First-principles data

| Compound | Space group | Case | Method | Remark | Result | experimental value |
|---|---|---|---|---|---|---|
| tetragonal FeNi₂Ga | P4/mmm | - | PBEsol+SOC | - | net magnetic moment μ 0.8 μB/atom | FeNi2Ga (orthorhombic martensite): saturation moment per atom 0.792 μB (5 K) |
| Rh2CoIn | I4/mmm | - | SevenNet-l3i5 (machine-learned potential) | doubtful: it relaxed to a cell whose proportions differ from the given one's by over 8% | C44 71.69 GPa; Hill-averaged Poisson ratio 0.420; vL (polycrystal) 4.232 km s⁻¹; S-wave velocity of the polycrystalline material 1.569 km s⁻¹; Debye temperature from elastic wave velocities 215.2 K | - |
| tetragonal LaNd₂SnO | P4/mmm | +2% biaxial strain in the (001) plane, other dimensions held | DFT (PBEsol) | doubtful: the cells may be in different spin or electronic states, so their differences needn't come from the stated change | DOS near EF (about ±0.2 eV) 3.419 states/eV per atom; DOS spin polarization near EF 87.60 %; largest on-site spin moment 3.300 μB; E_strain 9.683 meV per atom | - |
| monoclinic Co₃PtGe₄ | C2/m | on the lattice of Co3NiGe4 | r2SCAN meta-GGA | - | average nearest-neighbour interatomic distance 2.367 Å; average distance from the Pt site to its 10 nearest neighbors 2.544 Å | - |
| orthorhombic Ga₂CrTeO₈ | Cmmm | - | PET-OMat-S (machine-learned potential) | without LO-TO splitting | top zone-centre optical mode 753 1/cm | - |
| tetragonal Fe₂NiSi | P4/mmm | - | DFT-LDA | - | net magnetic moment μ 1.0 μB/atom | Fe2NiSi (inverse Heusler, Hg2CuTi type, F-43m): saturation moment per atom 1.025 μB (SQUID magnetometry) |
| wilkmanite (Ni₃Se₄) | C2/m | - | DFT (PBEsol) | - | DOS near EF (about ±0.2 eV) 0.541 states/eV per atom | - |
| orthorhombic C₁₃H₉NSe | P2₁2₁2₁ | at 2 GPa | HSE06+D3(BJ) | - | calculated bandgap energy 3.1 eV | - |
| orthorhombic Co₃Rh₃Pt₂ | Pmm2 | - | SOGGA | - | calculated bandgap energy 0.0 eV | - |
| hexagonal Hf₄PbC₂As | P6̄m2 | - | r2SCAN meta-GGA | - | calculated bandgap energy 0.0 eV | - |
| cubic Cd₆TiO₈ | Fm3̄m | at 2 GPa | DFT (PBEsol) | - | cell volume per atom 13 Å³/atom | - |
| cubic Ga₄PBi₃ | P4̄3m | - | DFT (PBEsol) | - | formation energy per atom 0.0 eV/atom | - |
| Ti3FeCu | Fmmm | - | SOGGA | - | calculated bandgap energy 0.0 eV | - |
| orthorhombic MnIr₃Pd | Imm2 | - | DFT (PBEsol) | not the ground state | cell volume per atom 14 Å³/atom | - |
| alpha-cristobalite SiO2 | P41212 | +4.5% shear strain between [001] and [110] | HSE06 hybrid DFT | - | calculated smallest valence-to-conduction band gap at the same k-point 7.336 eV; directionally averaged hole effective mass (harmonic mean) 1.678 m_0; E_strain 7.615 meV per atom; σ_shear 3.562 GPa | unstrained SiO2 (P42/mnm): optical gap 8.75 eV (single crystal, 290 K, optical absorption threshold) |
| tetragonal HfTiAg | P4/mmm | - | RPA@r2SCAN | - | relative energy vs. the I4mm polymorph 2.59 meV per atom | - |
| MgHg2STe2 | Cm | - | DFT (PBEsol) | - | cell volume per atom 31 Å³/atom | - |
| W2RuPd2Si4 | P3m1 | - | OFR2 | - | formation energy per atom 0.0 eV/atom | - |
| Ca6Bi2O | Fm-3m | - | PET-OMat-S (machine-learned potential) | - | vL (polycrystal) 3.544 km s⁻¹; S-wave velocity of the polycrystalline material 2.054 km s⁻¹; Debye temperature from elastic wave velocities 223.5 K | - |
| Ti4MoCo | Cmmm | - | DFT (PBEsol) | - | Debye temperature from elastic wave velocities 398.0 K | - |
| orthorhombic ZrSeTe | I2₁2₁2₁ | +1% uniaxial strain along [010] | evGW0@r2SCAN | - | calculated bandgap energy 2.4 eV | - |
| monoclinic Fe₂InGa₃Se₈ | C2 | spins ferromagnetic | WC | - | DOS near EF (about ±0.4 eV) 0.354 states/eV per atom; DOS spin polarization near EF -94.59 %; largest on-site spin moment 3.277 μB | - |
| Cs₂O | - | two-dimensional structure | r2SCAN meta-GGA | - | E_vac − E_VBM 1.7 eV | - |
| Cd2SnMg2Se5 | I4mm | - | DFT (PBEsol) | - | formation energy per atom -0.8 eV/atom | - |